InSc₂Se (R3̄m, rhombohedral), (112̄0)-oriented surface, 5.4 Å film by HSE06 (remark: doubtful: it includes the strain energy of another functional's geometry) -> surface energy 1.06 J/m²
K2H6PbO6 (R-3), P substituting for O, 1 in 24 by r²SCAN+rVV10 -> net spin moment of the cell 1 μB
Zr₄ScSe₈ (R3̄m, rhombohedral), neutral Cᵢ, 26-atom cell by PBEsol -> density of states within about 0.4 eV of the Fermi level 0.331 states/eV per atom
nevskite (bismuth monoselenide), Cd(Bi) (site 2 of 3), 1 in 18 by optB86b-vdW (remark: doubtful) -> net spin moment of the cell 0.001 μB, largest spin moment on one atom 0.000 μB
Ga₃InSe₄ (Cm, monoclinic), freestanding sheet, 2 layers by LDA -> hole mass (harmonic mean over directions) 2.596 m_e
CuPt₆Co₅ (Cmmm, orthorhombic), (010)-oriented surface, 11.4 Å film by PBEsol -> magnetic moment 0.99 μB per atom
Ge₂SSe (Pmc2₁, orthorhombic), freestanding sheet, 2 layers by PBE0@PBE -> calculated band gap 2.14 eV; vs observed: bulk Ge2SSe (alloy, Pnma): band gap = 1.28 eV (optical absorption)
HgMgS₂ (Cm, monoclinic), (010)-oriented surface, 7.6 Å film by HISS -> electron affinity 3.85 eV